Calculated properties

| formula | space group | case | experiment | functional | remark | result |
|---|---|---|---|---|---|---|
| willemite-II Si<sub>3</sub>N<sub>4</sub> | - | - | Si3N4 (amorphous): band gap 5.0 eV (approximate value) | PBEsol | - | calculated E<sub>gap</sub> 3.95 eV |
| La<sub>2</sub>ScAlO<sub>6</sub> | R-3 | - | - | SevenNet-0 (machine-learned potential) | - | elastic tensor component C<sub>44</sub> 35.75 GPa; Hill-averaged Poisson ratio 0.368; speed of sound (longitudinal, polycrystalline) 6.041 km s⁻¹; aggregate shear-wave velocity V<sub>S</sub> 2.762 km s⁻¹; Debye temperature from elastic constants 401.3 K |
| TaNbCN | Pm | - | - | PBE | - | DOS near E<sub>F</sub> (about ±0.2 eV) 0.576 states/eV per atom |
| LiAgCO3 | P21/c | P21 order with 83% unlike pairs | - | PBEsol | - | E<sub>rel</sub> (reference: P21 ordering, 67% unlike pairs) -4.526 meV atom⁻¹ |
| Fe<sub>3</sub>TlSe<sub>3</sub> | P6<sub>3</sub>/m | spins alternating (0001) planes | - | LDA | - | net spin moment 0.00 μB per atom |
| Rb<sub>2</sub>MnTe<sub>2</sub> | Ibam | -2.25% biaxial strain in the (001) plane, other dimensions held | - | PBE | - | maximum site-projected spin moment 4.674 μB; E(ε) − E(0) 5.652 meV atom⁻¹; mean biaxial stress (tension positive) -1.066 GPa |
| ordered In<sub>0.5</sub>Al<sub>0.5</sub>Sb | R3m | - | - | PBE | - | lattice parameter along the a axis 4.545 Å; cell parameter along the c axis 22.28 Å; density ρ 4.815 g/cm3; average nearest-neighbor distance ⟨d<sub>NN</sub>⟩ 2.740 Å; shortest bond length from Sb to its first coordination sphere 2.692 Å; maximum first-shell bond length around antimony 2.867 Å |
| ordered NbAs<sub>0.5</sub>P<sub>0.5</sub> | Pc | +1.5% biaxial strain in the (001) plane | - | MACE-MPA-0 (machine-learned potential) | - | average volume per atom 16.8 Å3/atom |
| wurtzite BAs | P6<sub>3</sub>mc | - | - | PBEsol | - | elastic tensor component C<sub>33</sub> 375.6 GPa; elastic tensor component C<sub>44</sub> 107.0 GPa |
| L12 NbRu<sub>3</sub> | - | at 7.5 GPa | - | PBEsol | - | bulk modulus B 327 GPa |
| Ag<sub>2</sub>Hg | P6/mmm | - | - | r2SCAN | - | average volume per atom 19.1 Å3/atom |
| δ′-NbN | - | - | volume 10.55 Å³/atom (diffraction) | LDA | - | average volume per atom 10.4 Å3/atom |
| ordered Sn<sub>0.25</sub>Ge<sub>0.75</sub>O<sub>2</sub> | C2/m | -0.5% biaxial strain in the (001) plane | - | PBE | - | maximum first-shell bond length around oxygen 2.081 Å; strain perpendicular to the (001) plane 0.575 % |
| Ca<sub>2</sub>ScNbO<sub>6</sub> | Pmm2 | - | - | rSCAN | doubtful | hole effective mass (harmonic mean over directions) 1.577 m0 |
| Ba2ZrSnO6 | Fm-3m | at 8 GPa | BaZr0.5Sn0.5O3 (alloy, Pm-3m) at ambient pressure: band gap 4.2 eV (UV-vis diffuse reflectance at room temperature) | HSE06@PBE | - | calculated smallest direct gap 6.563 eV |
| HgIn2Te4 | Fmm2 | - | HgIn2Te4 (I-4): volume 33.81 Å³/atom (diffraction) | PBEsol | - | average volume per atom 34.2 Å3/atom |
| MgAg<sub>6</sub> | I4/mmm | +0.5% uniaxial strain along [100] | - | vdW-DF-cx | - | calculated E<sub>gap</sub> 0.00 eV |
| Sr<sub>2</sub>ZrSnO<sub>6</sub> | Pmm2 | - | - | PBE | - | average volume per atom 14.2 Å3/atom |
| LiZrNbAg | Pmm2 | - | - | SevenNet-l3i5 (machine-learned potential) | - | lowest optical-branch frequency at the BZ center (negative for an imaginary mode) -68.80 cm⁻¹ |
| K<sub>6</sub>FeBi<sub>5</sub> | Pmmn | - | - | PBE | - | net spin moment 0.25 μB per atom |
| Ga<sub>2</sub>Al<sub>2</sub>As<sub>3</sub>Sb | Pm | - | - | PBEsol | doubtful | hole effective mass (harmonic mean over directions) 0.301 m0 |
| W2Mo2SeTe7 | Pm | -0.5% uniaxial strain along [010] | - | rev-vdW-DF2 | - | E(ε) − E(0) 0.267 meV atom⁻¹; tension-positive uniaxial stress -0.646 GPa |
| ordered PbS<sub>0.8</sub>Se<sub>0.2</sub> | C2/m | - | - | PBE | - | average volume per atom 27.7 Å3/atom |
| HfPtSe<sub>4</sub> | P2/m | -2.4% biaxial strain in the (100) plane | - | PBE+D3(BJ) | - | maximum first-shell bond length around selenium 2.650 Å; strain perpendicular to the (100) plane 2.154 % |